Computed values

According to DFT-PBEsol, V4GeSn3 (space group P-43m, cubic) (remark: not the ground state) has a theoretical electronic band gap of 0.0 eV.
According to HSE12s, Ti3Cu4Ge2 (space group P-62m, hexagonal) has a volume of 14 A^3/atom.
According to DFT (r2SCAN), CsCu (space group Pm-3m, cubic) (at the lattice parameters of CsAu) (remark: doubtful: the gap is so narrow that the bands may be crossed or inverted) has a theoretical lowest direct bandgap of 0.615 eV.
At the r2SCANh level, Rb2YScSe2S2 (space group P2/m) shows a volume of 27 A^3/atom.
At the DFT (LDA) level, CaZnSi (space group P63/mmc, hexagonal) shows a volume of 20 A^3/atom.
According to PET-MAD-S 1.6 (machine-learned potential), Ba2Zn4AlGaGe2 (space group Amm2) has a formation energy per atom of -0.4 eV per atom.
At the rVV10 level, Al3InSe8 (space group Cm, monoclinic) shows a m_h* (harmonic average over directions) of 0.602 mₑ and a largest normal-mode wavenumber at the simulation cell's Brillouin-zone center of 337.0 cm-1.
According to DFT-PBEsol, K3Ag3Sb2 (space group R-3m) (remark: doubtful) has a static relative permittivity of 14.
According to DFT (r2SCAN), HfMoSi (space group Fmmm, orthorhombic) has a formation energy per atom of -0.5 eV per atom.
At the PET-OMat-S (machine-learned potential) level, CsRbTlInTe2 (space group Pm, monoclinic) shows a volume of 46 A^3/atom.
At the DFT (r2SCAN) level, Nb2Ti2CN (space group Pm, monoclinic) shows a formation energy per atom of -1.0 eV per atom.
At the hybrid DFT (HSE06) level, anti-Ruddlesden-Popper Ca4Sb2O (space group I4/mmm) shows a calculated density of 3.890 g/cm3, a nearest-neighbor distance averaged over all atoms of 2.687 Å, a unit-cell parameter a of 4.686 Å, a unit-cell edge length c of 16.32 Å and a mean bond length between the Sb site and its 9 nearest neighbours of 3.290 Å. Experiment gives it a = 4.677, c = 16.342 Å (diffraction).
At the DFT-PBEsol level, Zn2Ge2P3Sb (space group C2, monoclinic) (under uniaxial strain of -2.4% in the [010] direction) shows a volume of 21 A^3/atom.
At the BEEF-vdW level, lithium nitride (space group Pm-3m, cubic) (under uniaxial strain of -2% in the [001] direction) shows a volume of 14 A^3/atom. As measured, unstrained Li3N (P6/mmm) has a volume of 11.36 Å³/atom (diffraction).
According to DFT (LDA), In2TeSe (space group Ima2, orthorhombic) (remark: doubtful: it includes the strain energy of another functional's geometry) has an alloy formation enthalpy from the I4/mcm parent compounds InTe and InSe of 10.34 meV/atom.
At the r2SCAN+D3(BJ) level, BaSr2Ca2O5 (space group C2/m) (remark: doubtful: it includes the strain energy of another functional's geometry) shows an alloy formation enthalpy from the C2/m parent compounds BaSr4O5 and BaCa4O5 of 15.11 meV/atom.
At the PET-OMat-S (machine-learned potential) level, MgNi2Ga (space group P63/mmc, hexagonal) shows a modulus of rigidity (Hill average) of 47.72 GPa, a polycrystalline Young's modulus (Hill) of 122.8 GPa, an elastic modulus C11 of 194.8 GPa, an elastic modulus C12 of 92.33 GPa, an elastic modulus C13 of 50.20 GPa and an elastic modulus C33 of 123.9 GPa.
At the MS0 level, MgLaNi2P2 (space group P-3m1, trigonal) shows a formation energy per atom of -0.8 eV per atom.
At the DFT (LDA) level, Hf2WAu (space group P4/mmm, tetragonal) shows a softest optical mode frequency at q = 0 (negative if unstable) of 95.75 cm-1.
According to DFT-PBEsol, Ti3IrRhIn3 (space group P-6, hexagonal) (remark: doubtful) has an electrical resistivity at 300 K of 65 μΩ-cm.
According to DFT-PBEsol, ZnCd3As4P4 (space group P1, triclinic) has a m_e* of 0.24 mₑ.
According to PET-OMAD-S (machine-learned potential), Cd2Si (space group Fm-3m) (remark: without LO-TO splitting) has a maximum zone-center phonon frequency (no LO-TO splitting) of 180 cm-1.
At the DFT (r2SCAN) level, AgAl2O3Br (space group Cm, monoclinic) shows a m_e* of 0.35 mₑ.
According to DFT-PBEsol, Be3CdZn2S6 (space group P3m1, trigonal) has a formation energy per atom of -0.9 eV per atom.
At the DFT-PBEsol level, SnZn4Se5 (space group I-4, tetragonal) shows a theoretical electronic band gap of 1.3 eV.
At the SG4 level, silver tetrachloroaluminate (space group I-4, tetragonal) shows a m_e* of 0.53 mₑ.
According to AM05, hexagonal-diamond germanium (space group P63/mmc, hexagonal) (+2.4% equibiaxial strain in (11-20)) has a strain energy of 12.43 meV/atom and an average of the two in-plane principal stresses (tension taken as positive) of 3.417 GPa.
According to rSCAN, Hf2TiIr9 (space group P-3m1, trigonal) (remark: doubtful: it includes the strain energy of another functional's geometry) has a formation energy per atom of -0.8 eV per atom.
At the DFT-PBEsol level, Y3PdAg2 (space group P4/mmm, tetragonal) shows a volume of 22 A^3/atom.
At the DFT-PBEsol level, potassium aurate (space group Cmcm, orthorhombic) (-1.5% equibiaxial strain in (001)) shows a volume of 19 A^3/atom. In experiments on unstrained KAuO2 (Pmmm), the volume is 15.75 Å³/atom (diffraction).
According to r2SCAN+rVV10, Sr4CaTe5 (space group I4/mmm, tetragonal) has a m_h* (harmonic average over directions) of 0.371 mₑ.
According to hybrid DFT (HSE06), VGe2I6 (space group C2/m) has a highest spin moment of any atom of 2.813 Bohr magnetons.